r2SCAN+U run on Mo2TaCrO10 in P4/n, No. 85 finished: bulk elastic modulus = 55 GPa
DFT-r2SCAN run on W3TiLiSi8N16 in P63/mmc, No. 194 finished: bulk elastic modulus = 118 GPa
r2SCAN+rVV10 run on CH4S6 in R3 finished: bulk elastic modulus = 14 GPa
DFT-r2SCAN run on Zn11Zr in I41/amd, No. 141 finished: bulk elastic modulus = 107 GPa
DFT-PBEsol run on TiScC in F-43m, No. 216 finished: bulk elastic modulus = 111 GPa
r2SCAN+rVV10 run on CrSbSe3 in Pnma, No. 62 finished: bulk elastic modulus = 41 GPa
r2SCAN+rVV10 run on Ca2N in Fd-3m, No. 227 finished: bulk elastic modulus = 47 GPa [measured: Ca2N (R-3m): bulk modulus 48.9 GPa (powder, synchrotron XRD in a diamond anvil cell without pressure medium)]
r2SCAN+rVV10 run on Al14As3P11 in P3, No. 143 finished: bulk elastic modulus = 88 GPa
r2SCAN+U run on Mn2SiO4 in Pnma, No. 62 finished: bulk elastic modulus = 129 GPa [measured: bulk modulus 129 GPa]
r2SCAN+U run on Ni15O16 in I4/mmm, No. 139 finished: bulk elastic modulus = 199 GPa
DFT-r2SCAN run on Si35C37 in P-4m2, No. 115 finished: bulk elastic modulus = 230 GPa
DFT-r2SCAN run on PtNiFe in Cmcm, No. 63 finished: bulk elastic modulus = 217 GPa
DFT-r2SCAN run on V3LiO4 in Cmmm, No. 65 finished: bulk elastic modulus = 172 GPa
DFT-PBEsol run on PtNb3C2 in P63/mmc, No. 194 finished: bulk elastic modulus = 261 GPa
DFT-r2SCAN run on PtZnSi in F-43m finished: bulk elastic modulus = 153 GPa
r2SCAN+rVV10 run on MgSn2F10·2H2O in P-1, No. 2 finished: bulk elastic modulus = 26 GPa